Lattice constant c: theory against experiment

RbScO2 (R-3m). Calculations give 19.05 Å with DFT-PBEsol, 18.8 Å with DFT (LDA) and 21.43 Å with DFT-r2SCAN. Experiment gives 19.2 Å (powder, X-ray diffraction).

AuCrS2 (R-3m). Calculations give 21.35 Å with DFT-PBE, 21.28 Å with DFT-HSE06 and 21.26 Å with DFT-PBEsol. Measurements give 21.531 Å (powder X-ray diffraction).

hexagonal HoMnO3 (P63cm). Calculations give 11.41 Å with DFT-r2SCAN, 11.57 Å with rVV10, 11.51 Å with LAK, 11.48 Å with revPBE+D3, 11.36 Å with DFT-HSE06, 11.39 Å with r²SCAN+rVV10, 11.3 Å with DFT (LDA) and 11.38 Å with DFT-PBEsol. In the lab it is 11.42 Å (hexagonal).

LiLuS2 (R-3m). Calculations give 18.17 Å with DFT-PBEsol, 18.44 Å with DFT-r2SCAN and 18.41 Å with DFT-HSE06. In the lab it is 18.41 Å (α-NaFeO2 type, X-ray diffraction).